DFT results

At the DFT-r2SCAN level, Mg2STe (space group P3m1) shows a unit-cell parameter a of 4.286 angstrom, a c-axis lattice parameter of 6.974 angstrom, a theoretical density of 3.117 g/cm3, a mean nearest-neighbour distance of 2.537 angstrom, a shortest Mg–X distance (X in the first shell) of 2.441 angstrom and a maximum first-shell bond length around magnesium of 2.802 angstrom.
At the DFT-HSE06 level, tetragonal ordered PbSe0.5Te0.5 (space group P4/nmm, tetragonal) (+1.6% (001) biaxial strain) shows a unit-cell parameter a of 4.568 angstrom, a c-axis lattice parameter of 12.67 angstrom, a theoretical density of 7.801 g/cm3, a mean nearest-neighbour distance of 3.102 angstrom, a shortest Te–X distance (X in the first shell) of 3.232 angstrom and a maximum first-shell bond length around tellurium of 3.302 angstrom.
At the DFT-r2SCAN level, Hf3TaN4 (space group Pmm2) (+1.5% uniaxial strain along [100]) shows a unit-cell parameter a of 3.140 angstrom, a b of 5.439 angstrom, a c-axis lattice parameter of 5.348 angstrom, a theoretical density of 14.04 g/cm3, a mean nearest-neighbour distance of 2.231 angstrom and a shortest Hf–X distance (X in the first shell) of 2.237 angstrom.
At the DFT-r2SCAN level, monoclinic Au2AgCsSe2 (space group C2/m, monoclinic) shows a unit-cell parameter a of 10.17 angstrom, a b of 6.498 angstrom, a c-axis lattice parameter of 5.876 angstrom, a theoretical density of 6.806 g/cm3, a mean nearest-neighbour distance of 2.668 angstrom and an interaxial angle β in the conventional cell of 95.11 °.
Experimentally, SiO2 (C2/c) has a = 7.146, b = 12.392, c = 7.178 Å (single crystal, single-crystal X-ray diffraction, on the paper's own axes). Experimentally, unstrained SiO2 (α tridymite, C2/c) has a density of 2270 kg/m³. At the DFT-r2SCAN level, coesite (SiO2) (-0.5% (010) biaxial strain) shows a unit-cell parameter a of 7.112 angstrom, a b of 12.43 angstrom, a c-axis lattice parameter of 7.098 angstrom, a theoretical density of 2.925 g/cm3, a mean nearest-neighbour distance of 1.609 angstrom and a shortest Si–X distance (X in the first shell) of 1.598 angstrom.
According to DFT-PBEsol, orthorhombic Pd3PtNb2 (space group Pmm2, orthorhombic) has a unit-cell parameter a of 2.799 angstrom, a b of 3.925 angstrom, a c-axis lattice parameter of 8.368 angstrom, a theoretical density of 12.65 g/cm3 and a mean nearest-neighbour distance of 2.769 angstrom.
At the DFT-r2SCAN level, monoclinic Nb3CN2 (space group Cm, monoclinic) shows a unit-cell parameter a of 7.717 angstrom, a b of 2.988 angstrom, a c-axis lattice parameter of 5.910 angstrom, a theoretical density of 7.977 g/cm3, a mean nearest-neighbour distance of 2.230 angstrom and an interaxial angle β in the conventional cell of 103.1 °.
According to HSE06+D3, CaOCl (space group C2/m) has a unit-cell parameter a of 6.234 angstrom, a b of 4.367 angstrom, a c-axis lattice parameter of 8.781 angstrom, a theoretical density of 2.550 g/cm3, a mean nearest-neighbour distance of 2.194 angstrom and an interaxial angle β in the conventional cell of 94.17 °.
According to DFT-r2SCAN, tetragonal Au2YGe2 (space group I4/mmm, tetragonal) (at 3 gigapascals) has a unit-cell parameter a of 4.285 angstrom, a c-axis lattice parameter of 10.48 angstrom, a theoretical density of 10.84 g/cm3, a mean nearest-neighbour distance of 2.629 angstrom, a shortest Ge–X distance (X in the first shell) of 2.366 angstrom and a maximum first-shell bond length around germanium of 2.579 angstrom.
According to DFT-r2SCAN, tetragonal Al3Co2Nb (space group P4/mmm, tetragonal) has a unit-cell parameter a of 2.837 angstrom, a c-axis lattice parameter of 9.698 angstrom, a theoretical density of 6.206 g/cm3, a mean nearest-neighbour distance of 2.511 angstrom and an average distance from Nb to its 12 nearest neighbors of 2.850 angstrom.
At the r2SCAN+rVV10 level, HgP2 (space group P-3m1) shows a unit-cell parameter a of 3.263 angstrom, a c-axis lattice parameter of 7.434 angstrom, a theoretical density of 6.360 g/cm3 and a mean nearest-neighbour distance of 2.587 angstrom.
At the DFT-r2SCAN level, rhombohedral ordered Si2.5Ge1.5C (space group R3m, rhombohedral) (at 8 gigapascals) shows a unit-cell parameter a of 3.478 angstrom, a c-axis lattice parameter of 44.23 angstrom, a theoretical density of 4.111 g/cm3, a mean nearest-neighbour distance of 2.065 angstrom, a shortest Ge–X distance (X in the first shell) of 2.242 angstrom and a maximum first-shell bond length around germanium of 2.324 angstrom.
According to DFT-r2SCAN, cubic Sr3PCl3 (space group Pm-3m, cubic) has a unit-cell parameter a of 6.027 angstrom, a theoretical density of 3.035 g/cm3 and a mean nearest-neighbour distance of 3.014 angstrom.
At the DFT-r2SCAN level, hexagonal BiInO2 (space group P63/mmc, hexagonal) (-1.2% (11-20) biaxial strain) shows a unit-cell parameter a of 3.334 angstrom, a c-axis lattice parameter of 13.65 angstrom, a theoretical density of 8.880 g/cm3, a mean nearest-neighbour distance of 2.231 angstrom, a shortest In–X distance (X in the first shell) of 2.189 angstrom and a maximum first-shell bond length around indium of 2.216 angstrom.
According to DFT-r2SCAN, hexagonal ordered Mg0.75Zn0.25O (space group P-6m2, hexagonal) (+1% [11-20] uniaxial strain) has a unit-cell parameter a of 3.469 angstrom, a c-axis lattice parameter of 8.428 angstrom, a theoretical density of 3.794 g/cm3, a mean nearest-neighbour distance of 2.010 angstrom, a shortest O–X distance (X in the first shell) of 2.010 angstrom and a maximum first-shell bond length around oxygen of 2.137 angstrom.
According to DFT-r2SCAN, hexagonal Ga3NiRu2Zr3 (space group P-62m, hexagonal) has a unit-cell parameter a of 7.124 angstrom, a c-axis lattice parameter of 3.363 angstrom, a theoretical density of 8.355 g/cm3 and a mean nearest-neighbour distance of 2.616 angstrom.
According to DFT-r2SCAN, rhombohedral Zn3Al (space group R-3m, rhombohedral) (-3% (0001) biaxial strain) has a unit-cell parameter a of 5.416 angstrom, a c-axis lattice parameter of 7.008 angstrom, a theoretical density of 6.243 g/cm3, a mean nearest-neighbour distance of 2.708 angstrom, a shortest Zn–X distance (X in the first shell) of 2.708 angstrom and a maximum first-shell bond length around zinc of 2.811 angstrom.
According to DFT-r2SCAN, VZn3Ga3 (space group R-3m) has a unit-cell parameter a of 5.284 angstrom, a c-axis lattice parameter of 13.50 angstrom, a theoretical density of 6.963 g/cm3 and a mean nearest-neighbour distance of 2.642 angstrom.
According to DFT-r2SCAN, monoclinic Ca2N2Se (space group C2/c, monoclinic) (remark: doubtful: two programs disagree under PBEsol) has a unit-cell parameter a of 13.96 angstrom, a b of 4.069 angstrom, a c-axis lattice parameter of 6.859 angstrom, an interaxial angle β in the conventional cell of 105.9 ° and an average distance from Se to its 6 nearest neighbors of 2.907 angstrom.
At the DFT-r2SCAN level, cubic Zn3BeTe4 (space group P-43m, cubic) shows a unit-cell parameter a of 6.001 angstrom, a theoretical density of 5.499 g/cm3, a mean nearest-neighbour distance of 2.543 angstrom, a shortest Be–X distance (X in the first shell) of 2.487 angstrom and a maximum first-shell bond length around beryllium of 2.487 angstrom.
At the DFT-r2SCAN level, trigonal ordered Cd0.75Zn0.25S0.75Te0.25 (space group P3m1, trigonal) (-1.5% (0001) biaxial strain) shows a unit-cell parameter a of 4.115 angstrom, a c-axis lattice parameter of 13.99 angstrom, a theoretical density of 5.072 g/cm3, a mean nearest-neighbour distance of 2.498 angstrom, a shortest Zn–X distance (X in the first shell) of 2.326 angstrom and a maximum first-shell bond length around zinc of 2.462 angstrom.
According to DFT-r2SCAN, tetragonal AlGa2As3 (space group I-4m2, tetragonal) (-1% (001) biaxial strain) has a unit-cell parameter a of 3.974 angstrom, a c-axis lattice parameter of 17.13 angstrom, a theoretical density of 4.803 g/cm3, a mean nearest-neighbour distance of 2.445 angstrom, a shortest As–X distance (X in the first shell) of 2.445 angstrom and a maximum first-shell bond length around arsenic of 2.450 angstrom.
According to DFT-HSE06, tetragonal Ca2SrBaSb2O (space group I4mm, tetragonal) has a unit-cell parameter a of 4.837 angstrom, a c-axis lattice parameter of 17.48 angstrom, a theoretical density of 4.585 g/cm3, a mean nearest-neighbour distance of 2.808 angstrom, a shortest Ca–X distance (X in the first shell) of 2.423 angstrom and a maximum first-shell bond length around calcium of 2.423 angstrom.
At the DFT-r2SCAN level, tetragonal Al6PdCa (space group P4/mmm, tetragonal) (-0.8% (001) biaxial strain) shows a unit-cell parameter a of 4.201 angstrom, a c-axis lattice parameter of 8.683 angstrom, a theoretical density of 3.342 g/cm3, a mean nearest-neighbour distance of 2.637 angstrom, a shortest Pd–X distance (X in the first shell) of 2.553 angstrom and a maximum first-shell bond length around palladium of 2.553 angstrom.
At the DFT-PBEsol level, monoclinic ordered K0.25Na0.25Li0.5BeP (space group C2/m, monoclinic) shows a unit-cell parameter a of 17.69 angstrom, a b of 3.660 angstrom, a c-axis lattice parameter of 6.345 angstrom, a theoretical density of 2.043 g/cm3, a mean nearest-neighbour distance of 2.380 angstrom and an interaxial angle β in the conventional cell of 111.0 °.
At the DFT-r2SCAN level, Hf2ZrTi3N6 (space group C2/m) (at 3 GPa) shows a unit-cell parameter a of 5.391 angstrom, a b of 9.339 angstrom, a c-axis lattice parameter of 5.342 angstrom, a theoretical density of 8.862 g/cm3, a mean nearest-neighbour distance of 2.163 angstrom and a shortest N–X distance (X in the first shell) of 2.139 angstrom.
According to DFT-r2SCAN, rhombohedral InSbO3 (space group R3m, rhombohedral) has a unit-cell parameter a of 5.967 angstrom, a c-axis lattice parameter of 7.699 angstrom, a theoretical density of 5.972 g/cm3 and a mean nearest-neighbour distance of 2.019 angstrom.
At the DFT-r2SCAN level, monoclinic Ni2Pt2W (space group C2/m, monoclinic) shows a unit-cell parameter a of 8.320 angstrom, a b of 3.726 angstrom, a c-axis lattice parameter of 5.990 angstrom, a theoretical density of 17.14 g/cm3, a mean nearest-neighbour distance of 2.591 angstrom and an interaxial angle β in the conventional cell of 133.8 °.
According to DFT-r2SCAN, Li2AgBiBr6 (space group R3) has a unit-cell parameter a of 7.035 angstrom, a c-axis lattice parameter of 19.30 angstrom, a theoretical density of 4.880 g/cm3, a mean nearest-neighbour distance of 2.733 angstrom, a shortest Li–X distance (X in the first shell) of 2.669 angstrom and a maximum first-shell bond length around lithium of 2.931 angstrom.
According to DFT-r2SCAN, monoclinic GaV3O8 (space group Cm, monoclinic) (-1.2% [010] uniaxial strain) has a unit-cell parameter a of 12.00 angstrom, a b of 3.625 angstrom, a c-axis lattice parameter of 6.444 angstrom, a theoretical density of 4.343 g/cm3, a mean nearest-neighbour distance of 1.778 angstrom and a shortest O–X distance (X in the first shell) of 1.651 angstrom.
According to DFT-r2SCAN, orthorhombic RhIr3Mn2Ta2 (space group Fmmm, orthorhombic) has a unit-cell parameter a of 7.214 angstrom, a b of 8.121 angstrom, a c-axis lattice parameter of 8.126 angstrom, a theoretical density of 16.06 g/cm3 and a mean nearest-neighbour distance of 2.716 angstrom.
According to DFT-r2SCAN, rhombohedral ordered Mg0.5Cd0.5O (space group R3m, rhombohedral) (at 4 gigapascals) has a unit-cell parameter a of 3.324 angstrom, a c-axis lattice parameter of 16.91 angstrom, a theoretical density of 5.194 g/cm3, a mean nearest-neighbour distance of 2.000 angstrom, a shortest Mg–X distance (X in the first shell) of 1.923 angstrom and a maximum first-shell bond length around magnesium of 2.004 angstrom.